First-principles data

LaScTe (P4/nmm, no. 129); DFT (PBEsol) (remark: doubtful: the average over energy may be far from the value at the Fermi level itself, and can even change the other way); density of states within about 0.2 eV of the Fermi level 0.872 states/eV per atom
Ba4SSe3 (R-3m, no. 166); r2SCAN50+SOC; theoretical band gap 5.00 eV
WN (tungsten mononitride) (P-62m, no. 189); SOGGA; volume 10.7 Å³ per atom [experiment: WN (P-6m2): volume 10.23 Å³/atom (diffraction)]
Cl2FLu (C2/c, no. 15), at a pressure of 8 GPa; SCAN; theoretical smallest direct gap 5.422 eV
Ga6N5P (P31m); r2SCAN0; theoretical smallest direct gap 3.450 eV
C4CdHgN4S4 (I-4, no. 82), -3% uniaxial strain parallel to [100]; DFT (PBEsol) (remark: without LO-TO splitting); top optical phonon 2165 cm⁻¹ [experiment: unstrained C4CdHgN4S4 (I-4): highest zone-centre phonon 2120 cm⁻¹ (FTIR absorption)]
Nb3Rh (Pm-3n, no. 223); MS-PBEl; density of states within about 0.4 eV of the Fermi level 0.854 states/eV per atom
GeSi7W4 (Imm2, no. 44); HSE06 hybrid DFT; theoretical band gap 0.00 eV
CaCl2Hg (R-3m, no. 166), +2.25% [0001]/[11-20] shear strain; DFT (PBEsol) (remark: without LO-TO splitting); top optical phonon 268 cm⁻¹
β-MoNi4, +3% (001) biaxial strain; HSE06 hybrid DFT; lowest optical phonon at the zone centre (negative if imaginary) 177.2 cm⁻¹
BaY2O4 (barium yttrium oxide) (Fd-3m, no. 227); HSE06 hybrid DFT (remark: without LO-TO splitting); top optical phonon 570 cm⁻¹
Ni3PdV8 (C2/m, no. 12); SevenNet-0 (machine-learned potential); shear modulus (Hill average) 30.96 GPa; Young's modulus (Hill average) 88.23 GPa; highest zone-centre vibration of the computed cell 235.0 cm⁻¹; Poisson's ratio (Hill average) 0.425; longitudinal speed of sound in a polycrystal 5.705 km/s; transverse speed of sound in a polycrystal 2.062 km/s
AgBS2 (C2/c, no. 15), -2% (001) biaxial strain; HSE06+D3; theoretical band gap 2.66 eV
S5TeZr3 (P3m1, no. 156); LDA+SOC; density of states within about 0.2 eV of the Fermi level 0.208 states/eV per atom
InSSbSe2 (P3m1, no. 156); evGW@r2SCAN; theoretical band gap 0.92 eV
MoV7 (I4/mmm, no. 139); HSE06 hybrid DFT; theoretical band gap 0.00 eV